Simulation summary

When triclinic CsMgBeCl5 (#1) is calculated with PET-OMat-S (machine-learned potential), the bulk modulus is 7 GPa.
When orthorhombic Y3BiO4Se2 (#38) is calculated with PBEsol, the hole mass (harmonic mean over directions) is 0.617 m_e, the shear modulus (Hill average) is 34.50 GPa, the Young's modulus (Hill average) is 91.51 GPa, the highest zone-centre vibration of the computed cell is 592.5 cm⁻¹, the energy of mixing from Bi2O2Se and Y2O2Se in the I4/mmm structure is 9.219 meV/atom and the Poisson's ratio (Hill average) is 0.326.
When Ca4MnFeN4 (Cm) is calculated with r2SCAN (remark: not the ground state), the largest spin moment on one atom is 2.389 μB.
We ran LDA on tetragonal InBi (#129) (+2.4% (001) biaxial strain) (remark: doubtful) and found that its density of states within about 0.2 eV of the Fermi level is 0.365 states/eV per atom and its energy relative to the unstrained cell is 6.314 meV/atom.
When rhombohedral In3AlP3Sb (#160) is calculated with PET-OMat-S (machine-learned potential) (remark: without LO-TO splitting), the highest zone-center phonon frequency is 335 cm⁻¹.
When tetragonal Ru2W2CN (#119) is calculated with LDA, the density of states within about 0.2 eV of the Fermi level is 0.869 states/eV per atom.
We ran HSE06 on tetragonal BaAuZnGa2 (#119) and found that its volume is 23 Å³ per atom.
When monoclinic Cu2Ag3 (#12) is calculated with PBEsol, the density of states within about 0.2 eV of the Fermi level is 0.283 states/eV per atom, the shear modulus (Hill average) is 27.72 GPa, the Young's modulus (Hill average) is 77.78 GPa, the Poisson's ratio (Hill average) is 0.403, the longitudinal speed of sound in a polycrystal is 4.079 km/s and the transverse speed of sound in a polycrystal is 1.646 km/s.
When tetragonal La5PdSn2 (#139) is calculated with PET-OMAD-S (machine-learned potential) (remark: doubtful: the cell and its end members may not have kept one structure), the energy of mixing from Pd3Sn and La3Sn in the Pm-3m structure is -21.43 meV/atom.
We ran LDA on CaHg3F8 (Pm-3m) (remark: doubtful: it includes the strain energy of another functional's geometry) and found that its energy of mixing from CaF2 and HgF2 in the Fm-3m structure is 1.628 meV/atom.
Experimentally, unstrained AlAs (zincblende, F-43m) has a band gap of 2.15 eV (300 K, indirect, excitonic gap, photoluminescence). When AlAs (+1% biaxial (111) strain at constant perpendicular cell length) is calculated with DD-r2SCANH, the calculated band gap is 2.3 eV.
When tetragonal HfZrSn2Se8 (#119) is calculated with rev-vdW-DF2, the formation energy is -0.6 eV per atom.
We ran r2SCAN on Ba2CdH6 (Fm-3m) (on the lattice of Ba2MgH6) (remark: without LO-TO splitting) and found that its highest zone-center phonon frequency is 1250 cm⁻¹.
When BeCdSn2P4 (I-4) is calculated with r2SCAN, the lattice constant a is 5.637 Å, the lattice constant c is 11.35 Å, the density is 4.445 g/cm³, the mean distance to the nearest neighbour is 2.335 Å and the mean distance from Sn to its 4 nearest neighbours is 2.528 Å.
When monoclinic NbV2Mo3 (#12) is calculated with HSE06, the density of states within about 0.2 eV of the Fermi level is 0.667 states/eV per atom.
We ran r2SCAN on YScF6 (Fm-3m) (remark: doubtful) and found that its mean electron effective mass is 2.11 electron masses.
When tetragonal Mg2TeS (#115) is calculated with AM05, the volume is 28 Å³ per atom.
Experiment gives unstrained CdCN2 (R-3m) a volume of 13.10 Å³/atom (diffraction). When CdCN2 (I-42d) (+0.75% biaxial strain in the (100) plane) is calculated with r2SCAN, the volume is 17 Å³ per atom.
We ran PET-OMat-S (machine-learned potential) on cubic ScPtNiSn (#216) and found that its formation energy is -0.7 eV per atom.
When hexagonal TiVS2Te2 (#187) (lattice parameters set to TiMoS2Te2 values) is calculated with r2SCAN+rVV10, the net magnetic moment is 0.2 μB per atom.
We ran PBE0 on trigonal ZnAl2SnO6 (#164) and found that its calculated smallest direct gap is 1.265 eV.
When tetragonal HgZnSe2 (#122) (pressurized to 4.5 GPa) is calculated with GAM, the lowest optical phonon at the zone centre (negative if imaginary) is 28.34 cm⁻¹.
We ran MS0 on trigonal HfSi2C3 (#156) (remark: doubtful) and found that its mean electron effective mass is 0.69 electron masses.
We ran r2SCAN on cubic perovskite SrFeO3 (#221) (+3% (110) biaxial strain) and found that its lowest optical phonon at the zone centre (negative if imaginary) is 120.5 cm⁻¹.